Q: What does r²SCAN give for Cu6Zn3Sn3Se4S8 (space group Cm, monoclinic)?
A: The net spin moment is 0.00 Bohr magnetons per atom.

Q: What does r²SCAN give for an ordered Mg0.5Cd0.4375Zn0.0625Te0.25Se0.75(210) slab (space group P1, triclinic)?
A: The γ_surf is 0.40 J/m².

Task: estimate the r²SCAN result for HfMn2 (space group P63/mmc).
Answer: largest atom-resolved magnetic moment 3.19 μ_B, saturation magnetization 0.00 T, abs(P(EF)) 0.00 % and energy change from FM to the most stable non-FM ordering -199 meV per magnetic atom

Task: estimate the HSE06 result for Mg3WO6 (space group R3, rhombohedral).
Answer: calculated band gap 4.84 eV

Q: What does HSE06 give for Zn2GaO2N (space group Cmc21)?
A: The volume is 11.7 Å3/atom.

Q: What does HSE06 give for HgBe2Se3 (space group Fdd2, orthorhombic)?
A: The calculated smallest direct band-gap energy Eg,dir is 2.55 eV.

Q: What does r2SCAN+rVV10 give for CsHgScTe3 (space group Cmcm, orthorhombic)?
A: The enthalpy of formation is -1.05 eV atom⁻¹.

Q: What does HSE06 give for ordered Cd0.2Zn0.8S (space group I-4, tetragonal)?
A: The calculated smallest direct band-gap energy Eg,dir is 3.04 eV and the calculated fundamental gap including spin–orbit effects is 3.01 eV.
Experiment gives Cd0.2Zn0.8S (alloy, F-43m) a band gap of 3.25 eV (film, 190 nm, optical absorption).